Task: estimate the r²SCAN+rVV10 result for MgTlBi [P-62m, no. 189].
Answer: modulus of elasticity in shear 14 GPa and tensile modulus 36 GPa

Task: estimate the PBE result for B2 YbIr.
Answer: modulus of elasticity in shear 35.3 GPa and tensile modulus 96 GPa

Task: estimate the r²SCAN+rVV10 result for RbPb<sub>2</sub>Ta<sub>3</sub>O<sub>10</sub> [P4/mmm, no. 123].
Answer: modulus of elasticity in shear 31 GPa and tensile modulus 86 GPa

Task: estimate the r2SCAN result for TiWNi2B2 [Pmn21].
Answer: modulus of elasticity in shear 183 GPa and tensile modulus 453 GPa

Task: estimate the r2SCAN result for LiHf<sub>2</sub>Mo [Fm-3m, no. 225].
Answer: modulus of elasticity in shear 45 GPa and tensile modulus 121 GPa

Q: What does r2SCAN give for W<sub>2</sub>Pt<sub>6</sub>In<sub>2</sub>P [P4/mmm, no. 123]?
A: The modulus of elasticity in shear is 61 GPa and the tensile modulus is 167 GPa.

Q: What does r²SCAN+rVV10 give for CsAl<sub>3</sub>F<sub>10</sub> [Immm, no. 71]?
A: The modulus of elasticity in shear is 42 GPa and the tensile modulus is 101 GPa.

Q: What does r2SCAN give for beta-NaGaO<sub>2</sub>?
A: The modulus of elasticity in shear is 34 GPa and the tensile modulus is 91 GPa.

Q: What does r2SCAN give for NaCo(CO₃)₂ [R3]?
A: The modulus of elasticity in shear is 42 GPa and the tensile modulus is 106 GPa.

Task: estimate the PBE result for Nb<sub>4</sub>O<sub>5</sub> [Cmmm, no. 65].
Answer: modulus of elasticity in shear 108 GPa and tensile modulus 277 GPa

Task: estimate the r2SCAN result for CaLu<sub>2</sub>Ag<sub>2</sub>S<sub>5</sub> [R3m, no. 160].
Answer: modulus of elasticity in shear 21 GPa and tensile modulus 56 GPa

Q: What does r2SCAN give for TaWNi<sub>2</sub>B<sub>2</sub> [P2<sub>1</sub>/m, no. 11]?
A: The modulus of elasticity in shear is 183.3 GPa and the tensile modulus is 460 GPa.

Task: estimate the r2SCAN result for Ti2VRu2PdSb3 [Imm2] (no spin).
Answer: modulus of elasticity in shear 56 GPa and tensile modulus 149 GPa

Q: What does r2SCAN give for CoCu<sub>2</sub>Ga<sub>6</sub> [I4/mmm, no. 139]?
A: The modulus of elasticity in shear is 38 GPa and the tensile modulus is 101 GPa.

Task: estimate the r²SCAN+rVV10 result for RbBO<sub>2</sub> [Cmc2<sub>1</sub>, no. 36].
Answer: modulus of elasticity in shear 12 GPa and tensile modulus 34 GPa

Task: estimate the r2SCAN result for Ta<sub>4</sub>CoBe [P4/mcc, no. 124].
Answer: modulus of elasticity in shear 97 GPa and tensile modulus 252 GPa

Task: estimate the r²SCAN+rVV10 result for Ra<sub>2</sub>CdBi<sub>2</sub> [Ibam, no. 72].
Answer: modulus of elasticity in shear 14 GPa and tensile modulus 37 GPa

Task: estimate the r2SCAN result for Th<sub>2</sub>Ge [I4/mcm, no. 140].
Answer: modulus of elasticity in shear 43 GPa and tensile modulus 111 GPa

Task: estimate the PBE result for Na<sub>2</sub>SO<sub>4</sub> [I-42m, no. 121].
Answer: modulus of elasticity in shear 9.9 GPa and tensile modulus 27 GPa
Experiment gives Na2SO4 (thenardite, Fddd) a shear modulus of 22.3 GPa (single crystal, 298 K, isotropic aggregate value).

Q: What does r2SCAN give for HfTiNbB<sub>6</sub> [P-6m2, no. 187]?
A: The modulus of elasticity in shear is 240 GPa and the tensile modulus is 555 GPa.

Q: What does r2SCAN give for TaBO<sub>4</sub> [I4<sub>1</sub>/amd, no. 141]?
A: The modulus of elasticity in shear is 171.4 GPa and the tensile modulus is 432 GPa.

Q: What does r2SCAN give for ScMoGe [I4/mmm, no. 139]?
A: The modulus of elasticity in shear is 42 GPa and the tensile modulus is 114 GPa.

Task: estimate the r²SCAN+rVV10 result for VReO6 [R3].
Answer: modulus of elasticity in shear 23 GPa and tensile modulus 61 GPa

Task: estimate the r²SCAN+rVV10 result for Li<sub>2</sub>ZrN<sub>2</sub> [P-3m1, no. 164].
Answer: modulus of elasticity in shear 124 GPa and tensile modulus 290 GPa

Task: estimate the r2SCAN result for ZrVGe [I4/mmm, no. 139].
Answer: modulus of elasticity in shear 84.5 GPa and tensile modulus 215 GPa

Task: estimate the r2SCAN result for NaBe<sub>2</sub>AlO<sub>4</sub> [P-3m1, no. 164].
Answer: modulus of elasticity in shear 133 GPa and tensile modulus 319 GPa

Task: estimate the PBE result for TbPt₂Zn [P6₃/mmc].
Answer: modulus of elasticity in shear 42.5 GPa and tensile modulus 114 GPa

Q: What does r²SCAN+rVV10 give for Rb<sub>2</sub>Te<sub>3</sub> [Pnma, no. 62]?
A: The modulus of elasticity in shear is 8 GPa and the tensile modulus is 21 GPa.

Task: estimate the r2SCAN result for Os [P6/mmm, no. 191] (no spin).
Answer: modulus of elasticity in shear 67 GPa and tensile modulus 187 GPa
Experimentally, Os (P63/mmc) has a shear modulus of 275.2 GPa (single crystal, Hill average of measured single-crystal constants). Experimentally, Os (hexagonal, P63/mmc) has a Young's modulus of 620 GPa (298 K).

Q: What does r²SCAN+rVV10 give for Tl2PbO2 [Cmcm]?
A: The modulus of elasticity in shear is 12.7 GPa and the tensile modulus is 32.9 GPa.

Q: What does r2SCAN give for ScFeSi [Pnma, no. 62]?
A: The modulus of elasticity in shear is 73 GPa and the tensile modulus is 179 GPa.

Task: estimate the r2SCAN result for hexagonal ReB2 [P63/mmc].
Answer: modulus of elasticity in shear 291 GPa and tensile modulus 686 GPa
In experiments on it, the shear modulus is 276 GPa (polycrystal, 300 K, resonant ultrasound spectroscopy) and the Young's modulus is 661 GPa (hexagonal ReB2 type, 295 K, resonant ultrasound spectroscopy).